{"compound": "MnCoPtNi", "space_group": "Pmmm", "system": "+1.5% biaxial strain in the (001) plane", "method": "vdW-DF2", "magnetic moment [μ_B/atom]": 1.59}
{"compound": "GaScSi2O7", "space_group": "#5", "method": "GGA-PBEsol", "ρ_calc [g/cc]": 3.933, "⟨d_NN⟩ [Å]": 1.704, "cell parameter a [Å]": 6.330, "lattice constant b [Å]": 8.297, "lattice constant c [Å]": 4.650, "angle β between the conventional lattice vectors a and c [degrees]": 102.1}
{"compound": "MnGeN2", "space_group": "#156", "system": "biaxial ε_∥ = -2%, (0001) plane", "method": "GGA-PBE", "remark": "not the ground state", "cell parameter a [Å]": 2.983, "lattice constant c [Å]": 5.685, "ρ_calc [g/cc]": 5.898, "⟨d_NN⟩ [Å]": 1.913, "minimum first-shell distance around N [Å]": 1.908, "longest N bond length in the first coordination shell [Å]": 2.091, "experimental value": "unstrained MnGeN2 (MgGeN2 type, orthorhombic, Pna21): density = 5.388 g/cm³ (calculated from unit cell)"}
{"compound": "Ta2O5", "space_group": "I4/mmm", "method": "GGA-PBE", "ρ_calc [g/cc]": 5.443, "⟨d_NN⟩ [Å]": 1.922, "cell parameter a [Å]": 5.292, "lattice constant c [Å]": 9.628, "min. NN distance for Ta [Å]": 1.899, "experimental value": "Ta2O5 (orthorhombic): density = 8.02 g/cm³ (theoretical density)"}
{"compound": "Nb2LiKO6", "space_group": "#160", "system": "biaxial ε_∥ = -1.6%, (0001) plane", "method": "PET-OMat-S (machine-learned potential)", "strain energy [meV atom⁻¹]": 3.320, "mean in-plane stress σ_∥ (positive = tensile) [GPa]": -1.979}
{"compound": "Cu3AgTa2", "space_group": "#156", "method": "SevenNet-0 (machine-learned potential)", "enthalpy of formation [eV atom⁻¹]": 0.24}
{"compound": "Mo2W2Se3STe4", "system": "free-standing 2D crystal, ε_biax = +0.5% in plane", "method": "HSE06@PBE", "remark": "doubtful", "electron affinity [eV]": 3.96}
{"compound": "HfTaCSn", "space_group": "#25", "system": "same cell size and shape as GeTaCSn", "method": "optB88-vdW", "electronic DOS in a window of about ±0.2 eV centered on the Fermi energy [states/eV per atom]": 0.971, "Fermi-surface average of v_F [10⁵ m/s]": 2.565}
{"compound": "Ga2InN3", "space_group": "#119", "method": "GGA-PBEsol", "cell parameter a [Å]": 3.282, "lattice constant c [Å]": 14.07, "ρ_calc [g/cc]": 6.489, "⟨d_NN⟩ [Å]": 1.990, "minimum first-shell distance around N [Å]": 1.960, "longest N bond length in the first coordination shell [Å]": 2.133}
{"compound": "rock-salt ZnO", "space_group": "#225", "method": "HSEsol", "theoretical electronic band gap [eV]": 2.61, "experimental value": "ZnO (P63mc): band gap = 3.34 eV"}
{"compound": "monoclinic ZrO2", "space_group": "P21/c", "system": "+2% uniaxial strain along [010], other dimensions held", "method": "GGA-PBE", "remark": "doubtful: it includes the strain energy of another functional's geometry", "strain energy [meV atom⁻¹]": -3.604}
{"compound": "Hf5S9Se", "space_group": "#156", "method": "PBE+D3(BJ)", "m_h* (harmonic average over directions) [m_0]": 0.303}
{"compound": "NiPdCoMn", "space_group": "#25", "system": "biaxial ε_∥ = +2%, (010) plane", "method": "GGA-PBE", "theoretical electronic band gap [eV]": 0.00}
{"compound": "Mo2WN3", "space_group": "#12", "system": "C2/m-ordered, unlike-pair fraction 33%", "method": "GGA-PBEsol", "theoretical electronic band gap [eV]": 0.00}
{"compound": "MgCaAsI", "space_group": "#25", "system": "biaxial ε_∥ = +2%, (001) plane", "method": "PBE+D3(BJ)", "lowest optical phonon frequency at Γ (imaginary shown as negative) [cm^-1]": 38.47}
{"compound": "GeSi5N8", "space_group": "#6", "system": "-2.25% (100) biaxial strain, out-of-plane dimension fixed", "method": "LDA", "m_e* [m_0]": 0.83}
{"compound": "PtSr2O2S2", "space_group": "#44", "system": "-1% [001] uniaxial strain", "method": "GGA-PBEsol", "remark": "doubtful", "electronic DOS in a window of about ±0.2 eV centered on the Fermi energy [states/eV per atom]": 0.179}
{"compound": "TiZrPb2O6", "space_group": "#25", "method": "rVV10", "theoretical electronic band gap [eV]": 2.34}
{"compound": "PtSn3S6Se2", "space_group": "#8", "method": "PET-MAD-S 1.6+D3(BJ) (machine-learned potential)", "enthalpy of formation [eV atom⁻¹]": -0.54}
{"compound": "CdS", "space_group": "#186", "system": "same cell size and shape as CdSe", "method": "GGA-PBEsol", "⟨d_NN⟩ [Å]": 2.634, "average S-site bond length (4 nearest neighbors) [Å]": 2.637}
{"compound": "Mg3PAs", "space_group": "Cmme", "system": "-2.4% uniaxial strain along [001]", "method": "PET-OMAD-S+D3(BJ) (machine-learned potential)", "strain energy [meV atom⁻¹]": 3.654, "axial stress under uniaxial loading (tensile positive) [GPa]": -2.253}
{"compound": "Hg2ScAu", "space_group": "#225", "method": "GGA-PBE", "electronic DOS in a window of about ±0.2 eV centered on the Fermi energy [states/eV per atom]": 0.435, "Fermi-surface average of v_F [10⁵ m/s]": 7.050, "Voigt–Reuss–Hill shear modulus [GPa]": 15.08, "VRH Young's modulus [GPa]": 42.78, "elastic modulus C11 [GPa]": 88.42, "elastic modulus C12 [GPa]": 86.57}
{"compound": "Ag2Al3", "space_group": "P-3m1", "system": "-4.5% uniaxial strain along [0001], other dimensions held", "method": "PET-OMat-S (machine-learned potential)", "strain energy [meV atom⁻¹]": 17.26, "axial stress under uniaxial loading (tensile positive) [GPa]": -7.283}
{"compound": "TiGe3O8", "space_group": "C2/m", "system": "on the lattice of TiSi3O8", "method": "GGA-PBE", "⟨d_NN⟩ [Å]": 1.837, "average Ge-site bond length (6 nearest neighbors) [Å]": 1.839}
{"compound": "AlBN2", "space_group": "#8", "system": "biaxial ε_∥ = -0.8%, (100) plane", "method": "GGA-PBEsol", "cell parameter a [Å]": 5.658, "lattice constant b [Å]": 2.692, "lattice constant c [Å]": 4.791, "ρ_calc [g/cc]": 3.067, "⟨d_NN⟩ [Å]": 1.582, "minimum first-shell distance around B [Å]": 1.494}
{"compound": "wurtzite AlN", "space_group": "#186", "system": "+3% [11-20] uniaxial strain", "method": "r²SCAN", "theoretical smallest direct gap [eV]": 4.697, "experimental value": "unstrained AlN (P63mc): band gap = 6.0 eV (direct)"}
{"compound": "Ti2ZrNbO8", "space_group": "#119", "method": "SevenNet-0 (machine-learned potential)", "lowest optical phonon frequency at Γ (imaginary shown as negative) [cm^-1]": 71.69}
{"compound": "GaBAs2", "space_group": "#156", "method": "GGA-PBEsol", "enthalpy of formation [eV atom⁻¹]": 0.04}
{"compound": "SnAl2SrO6", "space_group": "#44", "method": "MACE-MPA-0 (machine-learned potential)", "enthalpy of formation [eV atom⁻¹]": -2.62}
{"compound": "α-AlH3", "method": "r²SCAN", "atomic volume [Å3/atom]": 8.2, "experimental value": "AlH3 (Pnnm): volume = 9.52 Å³/atom (293 K, diffraction)"}
{"compound": "Sr2MgWO6", "space_group": "I4/m", "system": "-3% biaxial strain in the (001) plane", "method": "GGA-PBE", "lowest optical phonon frequency at Γ (imaginary shown as negative) [cm^-1]": 95.88, "mean electronic dielectric constant ε_∞": 4.367, "zero-frequency electronic refractive index (directional average)": 2.090, "birefringence Δn (n_e − n_o)": 0.024}
{"compound": "SnS2", "system": "sheet", "method": "PBE0@PBE", "theoretical smallest direct gap [eV]": 3.485}